Calculated properties

Within HSE12, tetragonal B4PAsSb2 in I-42m (+1.5% isotropic strain within the (001) plane) is found to have a calculated band gap of 1.45 eV.
orthorhombic In5P4Sb in Imm2 was studied in HSE06 hybrid DFT, where its calculated band gap equals 0.62 eV.
Within B1WC, trigonal ZrSn2S3Se3 in P3m1 is found to have a calculated band gap of 1.34 eV.
Within HSE06 hybrid DFT, pyrochlore Lu2Ti2O7 in Fd-3m (uniaxially strained by -1% along [001]) is found to have a calculated band gap of 4.28 eV.
Within LC-ωPBE, tetragonal K3VO4 in I-42m (+2% biaxial strain in (001), no Poisson relaxation) is found to have a calculated band gap of 10.45 eV.
Within PBEsol0, LaAsO4 in I41/amd (on the lattice of LaVO4) is found to have a calculated band gap of 6.72 eV.
In experiments on Ba2BiTaO6 (R-3), the band gap is 3.2 eV (film, 40 nm, optical absorption). monoclinic Ba2BiTaO6 in C2/m (uniaxially strained by -1% along [001]) was studied in r2SCAN meta-GGA, where its calculated band gap equals 2.86 eV.
Within HSE06 hybrid DFT, orthorhombic LiCN in Pnma is found to have a calculated band gap of 7.47 eV.
MgNb2Si2 in P4/mbm was studied in SOGGA, where its calculated band gap equals 0.00 eV.
Within HSEsol, AgNCO in P21/m is found to have a calculated band gap of 4.39 eV.
Within optB86b-vdW, orthorhombic Pb2HgSnS4 in Pmm2 is found to have a calculated band gap of 0.00 eV.
Within HSE06 hybrid DFT, orthorhombic RbMgCuSe2 in Cmme is found to have a calculated band gap of 3.33 eV.
Au2TeS3 in Cc was studied in HSE06 hybrid DFT, where its calculated band gap equals 1.48 eV.
orthorhombic Cs2P2SO5 in Imm2 was studied in HSE06 hybrid DFT, where its calculated band gap equals 5.55 eV.
Within HSE06+D3(BJ), triclinic MgSb2F12 in P-1 is found to have a calculated band gap of 7.21 eV.
tetragonal Sc2MgSi2 in P4/mbm (at the lattice parameters of Sc2AlSi2) was studied in SG4, where its calculated band gap equals 0.00 eV.
Within HSE06 hybrid DFT, trigonal SrCaAu2Zn2 in P-3m1 is found to have a calculated band gap of 0.00 eV.
tetragonal CsKCa2Sb2 in P4mm was studied in HSE06 hybrid DFT, where its calculated band gap equals 2.10 eV.
rhombohedral ZnGaAsS in R3m (+1.5% isotropic strain within the (0001) plane) was studied in GLLB-SC, where its calculated band gap equals 1.68 eV.
Within DFT (PBEsol), Ba2IrZnN in P4/mmm (+1% uniaxial strain along [110]) is found to have a calculated band gap of 0.00 eV.
Within r2SCAN+rVV10, tetragonal Ag3Pd in I4/mmm is found to have a calculated band gap of 0.00 eV.
Experiment gives unstrained BaZrO3 (cubic perovskite, Pm-3m) a band gap of 4.76 eV (UV-visible transmittance). Within HSE06 hybrid DFT, cubic perovskite BaZrO3 (under uniaxial strain of +2% in the [001] direction, other dimensions fixed) is found to have a calculated band gap of 4.56 eV.
monoclinic Cd2SnSe2Te in C2/m was studied in TASK, where its calculated band gap equals 0.00 eV.
Within r2SCAN meta-GGA, tetragonal Ta3Tl in P4/mmm (under 4.5 GPa pressure) is found to have a calculated band gap of 0.00 eV.